With r²SCAN+rVV10, we obtain for ordered ZnS0.75Se0.25 (space group Cm, no. 8) a calculated energy gap of 2.2 eV.
Calculations on zinc-blende AlP with PBE0@PBE yield a calculated energy gap of 2.9 eV. In the lab, it shows a band gap of 2.45 eV (zincblende, 298 K, indirect).
Calculations on NaC (space group Immm, no. 71) with HSE06@PBE yield a calculated energy gap of 4.7 eV.
Calculations on a two-dimensional structure of ZrPtS2Se2 (space group Pm, no. 6) (1L nanosheet) with r2SCAN yield a calculated energy gap of 0.7 eV.
With PBEsol, we obtain for the ZrRuSi2 (010) surface (space group Pmc21, no. 26) (21.2 Å slab) a calculated energy gap of 0.0 eV.
Calculations on vacancy-ordered double perovskite Cs2SnI6 with r²SCANh yield a calculated energy gap of 0.8 eV.
Calculations on a two-dimensional structure of δ-GaSe (4-layer stack) with r²SCAN+D3(BJ) yield a calculated energy gap of 1.7 eV. Experimentally, GaSe (P63mc) has a band gap of 2.3 eV (film, 3 layers, 77 K, scanning tunnelling spectroscopy).
Calculations on Na2S3 (space group Cmc21) with GW (G0W0@PBE) yield a calculated energy gap of 2.5 eV.
Calculations on the (11-20) surface of Cd3S2Se (space group P3m1) (6.4 Å film) with rev-vdW-DF2 yield a calculated energy gap of 1.5 eV.
With RPBE, we obtain for the BaSeS3 (001) surface (space group P21/m, no. 11) (20.4 Å slab) a calculated energy gap of 1.1 eV.
Calculations on the MgO (110) surface (space group F-43m, no. 216) (6.5 Å slab) with AM05 yield a calculated energy gap of 2.9 eV. Experiment gives bulk MgO (magnesia, Fm-3m) a band gap of 7.8 eV.
Calculations on the Ga3PAs2 (010) surface (space group Imm2, no. 44) (17.8 Å slab) with PBEsol yield a calculated energy gap of 0.8 eV.
Calculations on the (001) surface of SrF2 (space group Pnma) (3.7 Å film) with PBE0@PBE yield a calculated energy gap of 9.8 eV.
With HSE06@PBE, we obtain for ordered In0.5Al0.5N (space group P3m1, no. 156) a calculated energy gap of 1.7 eV. As measured, In0.5Al0.5N (alloy, wurtzite, P63mc) has an optical gap of 2.56 eV (film, sputtered on sapphire, degenerate n-type 10^20-10^21 cm-3, Burstein-Moss shifted).
With vdW-DF-cx, we obtain for Mo6IrNi (space group Pm-3, no. 200) a calculated energy gap of 0.0 eV.
With non-SCC DFTB+LJ (tight binding), we obtain for C (space group R-3m, no. 166) a calculated energy gap of 0.0 eV. When C (phase not stated) is measured, the band gap is 5.5 eV (293 K, insulating carbon).